Simulation summary

NaLa5Te8 (space group I-4) was studied in HSE06, where its calculated E_g^dir equals 1.75 eV, its calculated density equals 6.38 g/cm³ and its energy above the lowest-energy combination of other phases equals -2 meV atom⁻¹.
Within PBEsol, InZr3N2 (space group P63/mmc) is found to have an Allen–Dynes logarithmic average frequency of 27.3 meV, an intrinsic London penetration depth of 99 nm, a coherence length ξ of the defect-free superconductor of 37 nm, a relative spread of the superconducting gap Δ_k across the Fermi surface of 62 % and a λ⟨ω²⟩ of 908 meV².
Within r2SCAN, TlPb (space group R-3m) is found to have a magnetic moment per atom of 0.00 Bohr magnetons per atom.
Cd2Si2As3P (space group C2) was studied in r2SCAN, where its bulk modulus B_0 equals 72 GPa.
the wurtzite-kesterite CZSiS(032) surface was studied in r2SCAN (remark: may be polar), where its surface energy σ equals 0.49 J/m^2.
Within r2SCAN, from the optical spectrum, TiPt4Zn3 (space group Pmma) is found to have an intraband plasma frequency of 4.08 eV.
NdW6S8 (space group R-3) was studied in r2SCAN+rVV10, where its largest principal value of ω_p equals 2.35 eV and its ratio of the largest to the intermediate principal plasma frequency equals 2.18.
As measured, YB4 (P4/mbm) has a linear thermal expansion coefficient of 7.68 10⁻⁶/K (ceramic, 293 to 1273 K, quasi-isotropic mean, pressed and sintered). yttrium tetraboride (space group P4/mbm) was studied in r2SCAN, where its r²SCAN fraction of the positive part of CTE(300 K) compensated by modes with γ_i < 0 equals 0.00 %, its fully quasi-harmonic mean linear thermal expansivity at T = 300 K computed with r2SCAN equals 5.6 10⁻⁶/K and its r2SCAN thermal pressure coefficient between 300 and 1000 K equals 4.03 MPa/K.
When Bi2Te2Se (R-3m) is measured, the band gap is 0.3 eV (kawazulite, rhombohedral tetradymite-type, single crystal, 295 K, infrared reflectance with Kramers-Kronig analysis). Within HSE06, tetradymite-type Bi2Te2Se is found to have a calculated E_g^dir of 0.71 eV.
Within Boltzmann equation in r2SCAN, with Ca's mass set to 87.6, Ca5Nb4O15 (space group P-3c1) (temperature: 300, mass of: Ca, mass: 87.6) is found to have a r²SCAN BTE mode-averaged phonon linewidth normalized by frequency at 300 K with mass substitution on one element of 4.56 %, a relative coherence contribution to the lattice thermal conductivity at 300 K (BTE, r2SCAN, one element's mass changed) of 42.60 %, a four-phonon contribution to the total scattering rate of heat-carrying phonons at 300 K with one element's mass modified (BTE, r2SCAN) of 13.7 % and a Λ_50 at 300 K (phonon BTE, r2SCAN, mass of one element changed) of 10.6 nm.
Within r2SCAN, ordered Ag2Te0.5Se2.5 (space group P1) is found to have a calculated band gap of 0.51 eV.
As measured, MgGeO3 (Pbca) has an optical gap of 5.68 eV (polycrystal, 295 K, diffuse reflectance). Within HSE06, MgGeO3 (space group Pbca) is found to have a calculated band gap of 5.03 eV.
Within HSE06, MgSnP2 (space group I-42d) is found to have a lattice thermal conductivity along the most conductive direction at 300 K from the Boltzmann transport equation with HSE06 of 22.45 W/(m·K).
C40 tungsten silicide was studied in HSE06, where its n-type Fermi surface complexity factor N_v*K* from HSE06 equals 2.8, its m_e* (HSE06, lightest direction) equals 0.36 mₑ, its HSE06 electron effective mass along the heaviest direction equals 0.46 mₑ, its HSE06 minimum direct CB1–CB2 splitting near the CBM equals 0.68 eV, its assured Fermi surface complexity factor for electrons from HSE06 equals 2.7 and its assured electron density-of-states effective mass (HSE06) equals 0.82 mₑ.
KCu2VS4 (space group Ama2) was studied in r2SCAN, where its ion-clamped dielectric constant (r²SCAN) equals 5.85.
Within Meep, on r2SCAN+D4, Sb8Se3 (space group R-3m) is found to have an extinction ratio of the wire grid at 248 nm of 19.1 dB and an optical transmission through the wire-grid polarizer (WGP) at 248 nm of 48 %.
Within r2SCAN+rVV10, ScNbNi2Sn2 (space group R3m) is found to have a magnetic moment per atom of 0.00 Bohr magnetons per atom.
Within r2SCAN, the TiV4W(210) surface (space group F-43m) is found to have a surface energy σ of 2.82 J/m^2.
Within r2SCAN+rVV10, Li3Sn4Se8 (space group C2/m) is found to have a spin polarization of the current (negative for minority spin) of 0.00 %, a v_F (rms) of 6.49 10⁵ m/s, a lowest plasma frequency ω_p along any direction of 2.70 eV, a ρλ of 34.5 10⁻¹⁶ Ω m², a resistivity times electron mean free path along the axis where the product is smallest of 27.9 10⁻¹⁶ Ω m² and a ρ × λ (worst-case axis) of 43.4 10⁻¹⁶ Ω m².
zinc-blende Ge0.5Si0.5 (temperature: 100) was studied in Boltzmann equation in r2SCAN, where its isotropic average of the lattice thermal conductivity tensor at 100 K (Boltzmann transport, r2SCAN meta-GGA) equals 478.79 W/(m·K), its worst-direction phonon thermal conductivity k_ph at 100 K (Boltzmann transport, r2SCAN) equals 478.79 W/(m·K), its anisotropy factor κ_lat(max)/κ_lat(min) at T = 100 K from the BTE with the r2SCAN meta-GGA equals 1.00 and its ⟨Γ/ω⟩ (phonon BTE, r2SCAN, 100 K) equals 0.03 %.
SrIn2Bi2 (space group P6_3/mmc) was studied in r2SCAN+rVV10, where its magnetic moment per atom equals 0.00 Bohr magnetons per atom.
The (110) surface of Sr7In3N2 (space group Cmmm) was studied in PBEsol, where its surface energy σ equals 0.64 J/m^2.
Within r2SCAN+rVV10, ordered In0.75Al0.25As (space group P-43m) is found to have an electron effective mass in the lightest direction of 0.06 mₑ, an electron effective mass in the heaviest direction of 0.06 mₑ, an energy separation to the next conduction band at the CBM of 1.16 eV, a smallest splitting between the lowest and next conduction bands near the conduction band minimum of 1.07 eV, an energy of the lowest opposite-spin conduction state above the conduction band minimum of 0.00 eV and an effective hole mass m_h* along the direction of smallest mass of 0.51 mₑ.
Within r2SCAN, from the optical spectrum, Hf3C2N (space group Immm) is found to have an intraband plasma frequency of 5.85 eV.